| Crystal | Space group | Case | Theory | Remark | Result | lab value |
|---|---|---|---|---|---|---|
| Y4Sb3Bi | Pmmm | - | rMS-RPBEl | doubtful: it includes the strain energy of another functional's geometry | relative energy E_rel (reference: I4/mmm ordering) -0.498 meV/atom | - |
| Li2CdSiS2Se2 | Cc | - | r²SCAN | - | CBM effective mass 0.24 m_0 | - |
| LiBeP | P63/mmc | - | optPBE-vdW | - | cell volume per atom 14.2 Å³ per atom | LiBeP (P4/nmm): volume = 13.15 Å³/atom (diffraction) |
| CoCuIn | I4mm | at a pressure of 4 GPa | WC | - | cell volume per atom 13.6 Å³ per atom | - |
| Ag2CdZn3Ga2S8 | P1 | [010] axis strained uniaxially by +1.5% | r²SCAN | - | calculated minimum direct band gap 1.979 eV | - |
| Sr3PbO4 | Pm-3m | on the lattice of Sr3CaO4 | r²SCAN | - | arithmetic mean of the Voigt and Reuss shear moduli 60.11 GPa; VRH-averaged elastic modulus E 154.4 GPa; elastic stiffness c11 235.5 GPa; elastic stiffness c12 61.61 GPa; elastic stiffness c44 46.77 GPa | - |
| L12 Ni3Fe | - | +3% (111) biaxial strain | MACE-MPA-0 (machine-learned potential) | - | cell volume per atom 11.6 Å³ per atom | unstrained Ni3Fe (Pm-3m): volume = 11.14 Å³/atom (diffraction) |
| Li2GeBr4 | I4/mmm | - | MS0 | - | CBM effective mass 0.19 m_0 | - |
| SnInBiTe4 | - | sheet, +3% uniaxial strain along a shortest lattice vector, other dimensions held | GGA-PBEsol | - | calculated minimum direct band gap 0.756 eV | - |
| Li3LuAs2 | P-3m1 | - | vdW-DF-cx | doubtful: it includes the strain energy of another functional's geometry | formation enthalpy -0.96 eV atom⁻¹ | - |
| CdCr2VO6 | R3 | +3% axial strain along [11-20] at fixed cross-section | r²SCAN | - | d_max from O to its first coordination shell 2.178 angstrom | - |
| Sn6SiC | P3m1 | - | mBEEF | - | density of states within about 0.2 eV of the Fermi energy 0.232 states/eV per atom | - |
| NbSnPtTe6 | R3 | - | r²SCAN | - | density of states within about 0.2 eV of the Fermi energy 0.438 states/eV per atom | - |
| Ni2CuAl | Pmmn | - | GGA-PBEsol | - | density of states within about 0.2 eV of the Fermi energy 0.417 states/eV per atom | - |
| LiVSe2 | R3m | -0.75% biaxial strain in the (0001) plane | GGA-PBEsol | - | cell volume per atom 16.2 Å³ per atom | - |
| BaCaIr3Rh | R-3m | - | BLYP | doubtful: it includes the strain energy of another functional's geometry | formation enthalpy -0.35 eV atom⁻¹ | - |
| Pd2NiSn4 | R-3m | - | GGA-PBEsol | - | minimum optical phonon frequency ω_min at the Γ point (imaginary modes negative) 67.37 cm⁻¹ | - |
| AlBiO3 | C2/m | +1% biaxial strain in the (001) plane | r²SCAN+D3(BJ) | - | CBM effective mass 0.74 m_0 | - |
| Pd2TeSe6 | P-31m | - | GGA-PBEsol | without LO-TO splitting | ω_max(Γ) 206 cm⁻¹ | - |
| Zr4TiMg5 | P4/mmm | +2% (001) biaxial strain | r²SCAN+rVV10 | - | density of states within about 0.2 eV of the Fermi energy 0.623 states/eV per atom | - |
| β-tungsten trioxide | Pbcn | at a pressure of 4 GPa | GGA-PBEsol | doubtful: the result may have an error that comes from the set-up or the analysis | hole conductivity effective mass (directional harmonic mean) 1.802 m_0 | - |
| Mg6SnAl | P4/mmm | - | GGA-PBEsol | - | density of states within about 0.2 eV of the Fermi energy 0.423 states/eV per atom | - |
| SrAlGeH | P3m1 | - | GW (G0W0@LDA) | - | calculated minimum direct band gap 1.618 eV | - |
| Pt5AlGe | P4/mmm | on the lattice of Pt5InGe | HSE | - | K_0 170 GPa | - |
| SrCaPd8Sn4 | I422 | - | SevenNet-0 (machine-learned potential) | - | minimum optical phonon frequency ω_min at the Γ point (imaginary modes negative) 43.61 cm⁻¹ | - |
| LiAgPb2S3 | Cm | on the lattice of NaLiPb2S3 | PET-MAD-S 1.6 (machine-learned potential) | - | K_0 22 GPa | - |
| URh2Si2 | P4/nmm | - | r²SCAN | doubtful | cell volume per atom 16.6 Å³ per atom | URh2Si2 (I4/mmm): volume = 16.10 Å³/atom (diffraction) |
| Cr4CP3 | C2 | at a pressure of 4 GPa | r²SCAN | - | calculated band gap 0.00 eV | - |
| LaAlSe2 | Cm | at 6 GPa | HSE | - | lowest photon energy hν with α ≥ 10 μm⁻¹ 1.551 eV; 589 nm reflectivity 36.84 %; refractive index at 589 nm 3.909; 589 nm extinction coefficient 0.811; refractive index at 193 nm 2.499; 193 nm extinction coefficient 2.168 | - |
| Ti2MnRh2NiGa2 | P-4m2 | - | r²SCAN | - | density of states within about 0.2 eV of the Fermi energy 0.379 states/eV per atom; arithmetic mean of the Voigt and Reuss shear moduli 88.31 GPa; VRH-averaged elastic modulus E 231.8 GPa; elastic stiffness c11 339.9 GPa; elastic stiffness c12 113.8 GPa; elastic stiffness c13 166.0 GPa | - |
| Co2PtPd | Pmmm | - | GGA-PBEsol | - | density of states within about 0.2 eV of the Fermi energy 1.161 states/eV per atom; ⟨v_F⟩ 3.032 10⁵ m/s; spin polarization near E_F -68.95 %; arithmetic mean of the Voigt and Reuss shear moduli 114.1 GPa; VRH-averaged elastic modulus E 293.8 GPa; max. atomic spin moment m_s 1.840 μB | - |
| TiW2Mn | P4/nmm | +1.2% biaxial strain in the (001) plane | LAK | - | 589 nm reflectivity 54.91 %; refractive index at 589 nm 4.125; 589 nm extinction coefficient 3.214; refractive index at 193 nm 1.231; 193 nm extinction coefficient 2.994 | - |